DFT results

| Compound | Space group | Theory | Compression modulus [GPa] | experimental value |
|---|---|---|---|---|
| zirconium nitride Zr7N8 | #42 | DFT-LDA | 241 | - |
| sodium mercury indium sulfide NaHg2InS4 | #121 | r2SCAN+rVV10 | 49 | - |
| VNi12CuZn2 | P4/mmm | r²SCAN | 207 | - |
| Lu2SeS2 | #15 | r2SCAN+rVV10 | 79 | - |
| lanthanum aluminum iridium oxide La2AlIrO6 | #14 | GGA-PBEsol | 194 | - |
| Sc8Co2Ru intermetallic | #12 | r2SCAN+rVV10 | 87 | - |
| Sr3GeO | Pnma | r²SCAN | 49 | - |
| CaThB2O6 | #148 | r²SCAN | 111 | - |
| Co2Ni7Si3 | P4/mmm | r²SCAN | 233 | - |
| PtTl intermetallic | #194 | r²SCAN | 108 | - |
| LiMnVO4 | Cmcm | r2SCAN+U | 100 | - |
| ZrScCuBa3O7 | #129 | r²SCAN | 114 | - |
| potassium samarium copper silicide KSm3Cu8Si8 | #123 | r²SCAN | 107 | - |
| HgCuTeBr | #51 | r²SCAN | 28 | - |
| thorium technetium cobalt silicide ThTcCoSi2 | #119 | r²SCAN | 160 | - |
| lithium zirconium zinc nitride LiZr3Zn2N | #227 | r²SCAN | 114 | - |
| Ruddlesden-Popper SnSr2O4 | #139 | r²SCAN | 126 | bulk modulus 122 GPa (powder, synchrotron XRD in a diamond anvil cell) |
| thorium protactinium carbide Th3PaC4 | #12 | r2SCAN+rVV10 | 145 | - |
| molybdenum boride MoB | #62 | r²SCAN | 323 | MoB (I41/amd): bulk modulus 311 GPa (powder, angle-dispersive X-ray diffraction in a diamond anvil cell) |
| cobalt titanium tantalum oxide CoTiTaO6 | #102 | r2SCAN+U | 243 | - |
| HgB4Se4 | #164 | r²SCAN | 38 | - |
| Sc4Ru4Ga intermetallic | #107 | r²SCAN | 148 | - |
| 1T-GeTe2 | - | r2SCAN+D4 | 27 | - |
| Y2GeO4 | #12 | GGA-PBEsol | 124 | - |